DFT results

DFT (PBEsol) predicts that monoclinic Co₃NiPd₂Pt₂ in C2/m, #12 has a cell volume per atom of 12.8 Å^3/atom.
r2SCAN meta-GGA predicts that Ba5SeS3Te in Cm has a cell volume per atom of 36.0 Å^3/atom.
DFT (PBEsol) predicts that rhombohedral Nb₂W₃ in R-3m, #166 has a cell volume per atom of 16.3 Å^3/atom.
r2SCAN+rVV10 gives orthorhombic BGa₄Sb₅ in Imm2, #44 a cell volume per atom of 26.1 Å^3/atom.
DFT (PBEsol) predicts that YbRu2P2 in I4/mmm has a cell volume per atom of 15.2 Å^3/atom.
DFT-LDA predicts that rhombohedral CaPt₃SrZn in R3m, #160 (uniaxially strained by -1.5% along [1-100]) has a cell volume per atom of 18.1 Å^3/atom.
BEEF-vdW gives monoclinic BiGaS₂ in P2/c, #13 a cell volume per atom of 23.5 Å^3/atom.
rVV10 gives monoclinic N₆Zn in P2₁/c, #14 a cell volume per atom of 13.9 Å^3/atom.
HSE06 hybrid DFT predicts that tetragonal PtRuSc₂ in P4/mmm, #123 has a cell volume per atom of 16.8 Å^3/atom.
As measured, PbO2 (P42/mnm) has a volume of 13.88 Å³/atom (diffraction). SevenNet-l3i5 (machine-learned potential) predicts that tetragonal lead(IV) oxide in I4₁/amd, #141 has a cell volume per atom of 16.8 Å^3/atom.
MS-PBEl gives hexagonal AuO₂Y in P6₃/mmc, #194 a cell volume per atom of 16.8 Å^3/atom.
rev-vdW-DF2 predicts that AlBN2 in Pm (-1.5% biaxial strain in the (100) plane) has a cell volume per atom of 9.3 Å^3/atom.
PET-OMat-S (machine-learned potential) predicts that orthorhombic MoNb₂Ta₃W₆ in Immm, #71 has a cell volume per atom of 16.9 Å^3/atom.
DFT (PBEsol) predicts that tetragonal Cs₂F₅Mo in P4/mmm, #123 (-0.75% (001) biaxial strain) (remark: not the ground state) has a cell volume per atom of 22.1 Å^3/atom.
r2SCAN+D3(BJ)-ATM gives monoclinic Cu₂HgSe₃SnTe in Cm, #8 a cell volume per atom of 25.7 Å^3/atom.
HSE06 hybrid DFT predicts that hexagonal Al₂LaPt₃ in P6/mmm, #191 has a cell volume per atom of 18.1 Å^3/atom.
PET-OMat-S (machine-learned potential) predicts that rhombohedral Se₃Sn₄Te in R-3m, #166 (+1.5% (0001) biaxial strain) has a cell volume per atom of 29.3 Å^3/atom.
DFT (PBEsol) gives rhombohedral CaCuF₆ in R-3, #148 a cell volume per atom of 13.2 Å^3/atom.
r2SCAN meta-GGA predicts that cubic Cu₃W in Pm-3m, #221 has a cell volume per atom of 12.9 Å^3/atom.
HSE06 hybrid DFT gives tetragonal CoGa₂Ni in P4/mmm, #123 (remark: doubtful) a cell volume per atom of 12.2 Å^3/atom.
LAK gives tetragonal LiPt₂Ru in P4/mmm, #123 a cell volume per atom of 14.7 Å^3/atom.
vdW-DF2 predicts that trigonal BaMg₅P₄ in P-3m1, #164 has a cell volume per atom of 23.2 Å^3/atom.
DFT (PBEsol) predicts that tetragonal BaPtSiSn₂ in I4mm, #107 has a cell volume per atom of 23.8 Å^3/atom.
In experiments on WB2 (P6/mmm), the volume is 8.03 Å³/atom (diffraction). optB86b-vdW gives AlB2-type tungsten diboride in P6/mmm, #191 a cell volume per atom of 8.8 Å^3/atom.
r2SCAN+SOC gives Au5Cu in P4/mmm a cell volume per atom of 16.4 Å^3/atom.
In experiments on AlAs (F-43m), the volume is 22.67 Å³/atom (diffraction). PET-OMat-S (machine-learned potential) gives zinc-blende AlAs in F-43m a cell volume per atom of 23.6 Å^3/atom.
r2SCAN+D3(BJ) gives trigonal SSe₃TiZr in P3m1, #156 a cell volume per atom of 23.1 Å^3/atom.
HSE06 hybrid DFT predicts that tetragonal BiInPt₂Ti₂ in I-42d, #122 has a cell volume per atom of 20.3 Å^3/atom.
HSE06 hybrid DFT gives monoclinic CuGa₂LiS₂Se₂ in C2, #5 (-1.2% (010) biaxial strain) a cell volume per atom of 20.7 Å^3/atom.
MACE-MPA-0 (machine-learned potential) predicts that tetragonal InMnSn in I4mm, #107 has a cell volume per atom of 21.8 Å^3/atom.
In the lab, unstrained ZnTe (P63mc) shows a volume of 27.59 Å³/atom (diffraction). DFT-LDA gives wurtzite zinc telluride (uniaxially strained by -1.5% along [11-20]) a cell volume per atom of 26.5 Å^3/atom.
SCAN+rVV10 predicts that cubic AgMo₆Pt in Pm-3, #200 has a cell volume per atom of 15.4 Å^3/atom.